At the DFT (r2SCAN) level, the point defect In$_\text{Tl}$ in Tl$_2$Pt$_2$O$_7$ in Fd-3m (sublattice concentration 1/8) shows a lattice constant a of 10.16 Å, a mean distance from the doped site to its 8 nearest neighbours of 2.334 Å and a change in volume per atom of -0.704 %. According to DFT (r2SCAN), LiAlPb$_2$O$_6$ in R3 has a lattice constant a of 5.293 Å and a lattice constant c of 14.17 Å. According to r2SCAN+D3(BJ), the point defect Bi$_\text{Sn}$ (site 5 of 5) in CdSn$_7$O$_8$ in Amm2 (7.14% Bi doping) has a lattice constant a of 3.821 Å, a lattice constant b of 7.523 Å, a lattice constant c of 18.97 Å, a mean distance from the doped site to its 4 nearest neighbours of 2.171 Å and a change in volume per atom of -0.309 %. At the DFT (r2SCAN) level, Sn$_8$Si$_7$C in P1 shows a lattice constant a of 4.123 Å, a lattice constant b of 9.357 Å and a lattice constant c of 11.03 Å. At the DFT (r2SCAN) level, BaSr$_2$In in P4mm shows a lattice constant a of 4.239 Å, a lattice constant c of 10.56 Å, a density of 3.740 g/cm³, a mean distance to the nearest neighbour of 3.719 Å and a mean distance from In to its 8 nearest neighbours of 3.580 Å. At the DFT (r2SCAN) level, Al$_6$AsSb$_5$ in Pmm2 shows a lattice constant a of 4.308 Å, a lattice constant b of 12.95 Å and a lattice constant c of 6.082 Å. At the DFT (r2SCAN) level, the point defect K$_\text{Ra}$ in Ra$_2$MgSb$_2$ in Ibam (sublattice concentration 1/12) shows a lattice constant a of 7.635 Å, a lattice constant b of 14.76 Å, a lattice constant c of 7.167 Å, a mean distance from the doped site to its 8 nearest neighbours of 3.759 Å and a change in volume per atom of -0.502 %. According to DFT (r2SCAN), the point defect Al$_\text{Zn}$ (site 6 of 6) in HgZn$_3$S$_3$Se in P3m1 (sublattice concentration 1/18) has a lattice constant a of 3.946 Å, a lattice constant c of 26.18 Å, a mean distance from the doped site to its 4 nearest neighbours of 2.306 Å and a change in volume per atom of 0.964 %. At the DFT (r2SCAN) level, Si4CSn3 in Pmm2 shows a lattice constant a of 3.932 Å, a lattice constant b of 7.991 Å, a lattice constant c of 5.591 Å, a density of 4.542 g/cm³, a mean distance to the nearest neighbour of 2.258 Å and a mean distance from Sn to its 4 nearest neighbours of 2.578 Å. At the DFT (r2SCAN) level, the point defect In$_\text{Si}$ in Ca$_2$Pt$_6$Si$_3$ in P31m (sublattice concentration 1/9) shows a lattice constant a of 7.343 Å, a lattice constant c of 4.212 Å, a mean distance from the doped site to its 5 nearest neighbours of 2.670 Å and a change in volume per atom of 1.959 %. As measured, TaP (I41md) has a = 3.32, c = 11.34 Å (body-centred tetragonal, non-centrosymmetric, single crystal, 300 K, x-ray diffraction). At the DFT (r2SCAN) level, TaP in I4$_1$md shows a lattice constant a of 3.322 Å and a lattice constant c of 11.41 Å. According to DFT (r2SCAN), the point defect Ta$_\text{V}$ in zircon-type YVO$_4$ (sublattice concentration 1/6) has a lattice constant a of 7.153 Å, a lattice constant c of 6.363 Å, a mean distance from the doped site to its 4 nearest neighbours of 1.841 Å and a change in volume per atom of 1.702 %. At the DFT (r2SCAN) level, P substituting for N (next to 3 Ca, 2 Hf and 1 Ta) in Ca2HfTaN4 in P2/m (1 in 16) shows a lattice constant a of 5.637 Å, a lattice constant b of 3.251 Å, a lattice constant c of 5.934 Å, a mean distance from the doped site to its 6 nearest neighbours of 2.489 Å and a change in volume per atom of 3.619 %. At the hybrid DFT (HSE06) level, the point defect S$_\text{O}$ (site 3 of 3) in CaLa$_2$ZrO$_6$ in P2$_1$/c (sublattice concentration 1/24) shows a lattice constant a of 5.818 Å, a lattice constant b of 5.963 Å, a lattice constant c of 10.49 Å, a mean distance from the doped site to its 4 nearest neighbours of 2.663 Å and a change in volume per atom of 3.616 %. According to DFT (PBEsol), RhPd$_3$Te$_6$ in R3 has a lattice constant a of 7.084 Å and a lattice constant c of 16.06 Å. At the r2SCAN+D3(BJ) level, Al$_2$In$_{13}$Ga$_9$Se$_{24}$ in P31m (middle one of the dopant pairs) shows a lattice constant a of 6.741 Å, a lattice constant c of 33.17 Å and a shortest distance between the two Al atoms of 3.892 Å.